Computed values

## trigonal Cu2InGaO4 (space group P-3m1)
PBE results
electron effective mass: 0.45 m_e

## rhombohedral Ta2Si4C5 (space group R-3m), at 3 gigapascals
PBEsol results
density of states within about 0.4 eV of the Fermi level: 0.178 states/eV per atom

## orthorhombic SrSnO3 (space group Imma)
PBEsol results
computed band gap: 1.86 eV
expt.: SrSnO3 (Pnma): band gap = 4.16 eV

## HfTi3O8 (space group Cmmm), +1.5% biaxial strain in the (010) plane
PBEsol results
longest distance from O to its first shell of neighbours: 2.079 Å
strain normal to the (010) plane: -0.491 %

## orthorhombic WTaNbMo3 (space group Cmm2)
PET-OMat-S (machine-learned potential) results
formation energy: -0.06 eV/atom

## orthorhombic HfZrO4 (space group Pmmn)
PBEsol results
computed smallest direct gap: 4.140 eV

## tetragonal LiZnPO4 (space group I-4)
GW (G0W0@PBE) results
computed smallest direct gap: 8.001 eV

## beta-brass (CuZn) (space group Pm-3m)
LDA results
density of states within about 0.2 eV of the Fermi level: 0.238 states/eV per atom
mean Fermi velocity: 13.71 10⁵ m/s
shear modulus (Hill average): 38.27 GPa
Young's modulus (Hill average): 105.9 GPa
elastic constant C11: 157.8 GPa
elastic constant C12: 147.5 GPa
expt.: shear modulus = 36.9 GPa (298 K, Hill average of single-crystal elastic constants, ultrasonic), C11 = 129 GPa (298 K, adiabatic), C12 = 109.7 GPa (experiment); CuZn (bcc): Young's modulus = 98.067 GPa (polycrystal)

## orthorhombic Ag2H2PCl (space group Amm2)
PBE+D3(BJ) results
density of states within about 0.2 eV of the Fermi level: 0.069 states/eV per atom

## Ta4ZrCN4 (space group R3m), at 7.5 GPa
r²SCAN results
density of states within about 0.2 eV of the Fermi level: 0.376 states/eV per atom

## trigonal GaBNSb (space group P3m1)
r2SCAN+rVV10 results
density of states within about 0.2 eV of the Fermi level: 0.306 states/eV per atom

## monoclinic Cd2WMoO8 (space group P2), uniaxial [001] strain of -2.4%
PBEsol results
hole mass (harmonic mean over directions): 0.992 m_e
energy relative to the unstrained cell: 3.584 meV/atom
uniaxial stress, positive in tension: -3.506 GPa

## rhombohedral SrTi2HfO6 (space group R32)
r²SCAN results
density of states within about 0.2 eV of the Fermi level: 0.300 states/eV per atom
spin polarisation near the Fermi level: 82.96 %
largest spin moment on one atom: 0.585 μB

## hexagonal HoMn6Zn2Sn4 (space group P6/mmm)
PBE results
lattice constant a: 5.363 Å
lattice constant c: 8.925 Å

## orthorhombic Ag3CuSn2 (space group Immm)
PET-OMAD-S (machine-learned potential) results
volume: 18.8 Å³/atom

## CaIrO3-type Ga2O3 (space group Cmcm)
SevenNet-l3i5 (machine-learned potential) results
energy relative to the R-3c structure: 254.1 meV/atom

## tetragonal ZrLiPb2 (space group P4/nmm)
PET-MAD-S 1.6 (machine-learned potential) results
formation energy: -0.24 eV/atom

## tetragonal YAlN2 (space group P4/mmm)
LDA (VWN) results
electron effective mass: 0.08 m_e

## SnSiO4 (space group Cmmm), +1.6% biaxial strain in the (100) plane
PBE results
longest distance from Sn to its first shell of neighbours: 2.142 Å
strain normal to the (100) plane: -0.764 %

## tetragonal Sr2ZrSnO6 (space group P4/mmm)
PBEsol results
shear modulus (Hill average): 93.17 GPa
Young's modulus (Hill average): 234.5 GPa
elastic constant C11: 283.4 GPa
elastic constant C12: 126.2 GPa
elastic constant C13: 79.70 GPa

## rhombohedral Cd2NF (space group R-3m), uniaxial [0001] strain of +1.5%
WC results
density of states within about 0.2 eV of the Fermi level: 0.171 states/eV per atom
mean Fermi velocity: 2.326 10⁵ m/s

## Nb2Co3Si (space group P63/mmc)
PBE results
lattice constant a: 4.864 Å
lattice constant c: 7.548 Å

## tetragonal PbZrO3 (space group I4/mcm)
PET-OMat-S (machine-learned potential) results
volume: 14.4 Å³/atom
expt.: PbZrO3 (Pbam): volume = 14.25 Å³/atom (300 K, diffraction)

## trigonal Co5Pd3SiGe3 (space group P3m1)
MACE-MPA-0 (machine-learned potential) results
remark: without LO-TO splitting
highest zone-center phonon: 302 cm-1